Crystal & Symmetry & System & Method & Result & measured \\
\hline
Pt3Ti2CuAl6 & Cmmm & - & DFT-PBEsol & average DOS within approximately ±0.4 eV of the Fermi level 0.488 states/eV per atom & - \\
Ti$_{12}$FeCo$_3$ & C2/m & - & DFT-PBEsol & average DOS within approximately ±0.4 eV of the Fermi level 1.194 states/eV per atom & - \\
D019 Fe$_3$Ge & - & FM configuration & TM & average DOS within approximately ±0.4 eV of the Fermi level 0.656 states/eV per atom; spin polarization P close to the Fermi level -16.60 %; maximum site-projected spin moment 2.197 Bohr magnetons & Fe3Ge (hexagonal kagome, Mn3Sn type, P63/mmc): ordered moment 2 μB (for Fe) \\
CrZrN$_2$ & C2/m & up-up-down spin configuration & SOGGA & average DOS within approximately ±0.4 eV of the Fermi level 0.471 states/eV per atom; spin polarization P close to the Fermi level 2.03 %; maximum site-projected spin moment 2.154 Bohr magnetons; total energy with respect to the solution started from parallel spins 119.6 meV per Cr atom & - \\
CdScPdNi & F-43m & - & DFT-PBEsol & average DOS within approximately ±0.4 eV of the Fermi level 0.618 states/eV per atom & - \\
SnSi6C3Ge4 & Cm & +1.5% uniaxial strain along [100] & DFT-r2SCAN & average DOS within approximately ±0.4 eV of the Fermi level 0.164 states/eV per atom & - \\
Nb$_5$B$_6$ & Cmmm & biaxially strained by -2.4% in the (100) plane & mBEEF & average DOS within approximately ±0.4 eV of the Fermi level 0.252 states/eV per atom & - \\
U2CoS5 & C2/c & - & MS-PBEl & average DOS within approximately ±0.4 eV of the Fermi level 1.153 states/eV per atom; spin polarization P close to the Fermi level 97.33 %; maximum site-projected spin moment 1.914 Bohr magnetons & - \\
NbW$_2$Mo$_8$ & C2/m & ε$_{biax}$ = -2.4% in the (010) plane, all other strains zero & r²SCAN+SOC & average DOS within approximately ±0.4 eV of the Fermi level 0.493 states/eV per atom & - \\
W$_2$Fe$_3$P & P6$_3$/mmc & - & DFT-r2SCAN & average DOS within approximately ±0.4 eV of the Fermi level 0.677 states/eV per atom; spin polarization P close to the Fermi level -12.62 %; maximum site-projected spin moment 2.491 Bohr magnetons & - \\
Lu$_2$Ru$_2$O$_7$ & Fd-3m & - & MVS & average DOS within approximately ±0.4 eV of the Fermi level 0.379 states/eV per atom; spin polarization P close to the Fermi level -99.35 %; maximum site-projected spin moment 1.614 Bohr magnetons & - \\
Fe$_6$Mg$_2$SnPb$_3$ & Imm2 & pressure: 9 GPa & DFT-PBEsol & average DOS within approximately ±0.4 eV of the Fermi level 0.706 states/eV per atom; spin polarization P close to the Fermi level -41.48 %; maximum site-projected spin moment 1.873 Bohr magnetons & - \\
FeAu2In & Pmmm & +3% uniaxial strain along [100], other dimensions held & BEEF-vdW & average DOS within approximately ±0.4 eV of the Fermi level 0.630 states/eV per atom; maximum site-projected spin moment 2.647 Bohr magnetons & - \\
Li3ZnSc8Ni4 & I4/mmm & - & DFT-PBEsol & average DOS within approximately ±0.4 eV of the Fermi level 0.845 states/eV per atom & - \\
TaWMo$_2$Co$_{12}$ & P-6m2 & biaxially strained by +2% in the (0001) plane & DFT-r2SCAN & average DOS within approximately ±0.4 eV of the Fermi level 0.684 states/eV per atom; spin polarization P close to the Fermi level -3.04 %; maximum site-projected spin moment 0.660 Bohr magnetons; E$_{strain}$ 14.83 meV per atom; mean in-plane stress σ$_∥$ (positive = tensile) 10.38 GPa & - \\
Sr$_2$CaMgCu$_4$Sb$_4$ & C2/m & biaxially strained by -1% in the (001) plane & DFT-PBEsol & average DOS within approximately ±0.4 eV of the Fermi level 0.117 states/eV per atom; E$_{strain}$ 1.472 meV per atom; mean in-plane stress σ$_∥$ (positive = tensile) -1.051 GPa & - \\